DFT results

Cu2SnS3 (#44) | PET-MAD-S 1.6 (machine-learned potential) | average κL at 300 K 5.324 W/mK | κl,avg (300 K, no isotope scattering) 5.362 W/mK; vs measured: Cu2SnS3 (phase not stated): thermal conductivity = 2.8 W/(m K) (sample with excess chalcogen)
YZr2Rh2Pt (I4/mmm) | r2SCAN | theoretical VBM–CBM gap 0.00 eV
ordered CsNa0.25Li0.75Se (#121) | PBEsol | longitudinal sound speed in the polycrystalline material 2.922 km/s | isotropic aggregate VS 1.666 km/s | elastic-constant Debye temperature TD 179.2 K
W3IrPt2 (#123) | PBEsol | formation energy from the elements -0.23 eV atom⁻¹
rock-salt BN | PBEsol | theoretical VBM–CBM gap 1.30 eV; vs measured: BN (hexagonal, P63/mmc): band gap = 6.0 eV
monoclinic Sc2O3 | PET-OMat-S (machine-learned potential) | cell volume per atom 11.4 Å³/atom; vs measured: Sc2O3 (Ia-3): volume = 11.80 Å³/atom (diffraction)
MnAgGa (#194) | MS-PBEl | magnetic moment 1.24 Bohr magnetons per atom
Cd3SeTe2 (P-3m1) | PBEsol | cell volume per atom 25.4 Å³/atom
Zn3InAlSe6 (R3) | PBEsol | elastic constant C44 20.14 GPa | Poisson's ratio (Hill) 0.276 | longitudinal sound speed in the polycrystalline material 3.804 km/s | isotropic aggregate VS 2.115 km/s | elastic-constant Debye temperature TD 242.8 K | reciprocal of the direction-averaged inverse hole effective mass 0.499 m0
ordered Sr0.5Ca0.5AgGa (#164) | HSE12s+SOC | theoretical VBM–CBM gap 0.00 eV
Ni5Ag3 (#65) | WC | density of states within about 0.2 eV of the Fermi energy 1.338 states/eV per atom | spin polarization P close to the Fermi level -68.43 % | largest on-site spin moment 0.533 μB
ordered Al0.5In0.5P0.25As0.75 (#12), (001) plane strained biaxially by +2.4% | LDA | theoretical VBM–CBM gap 0.00 eV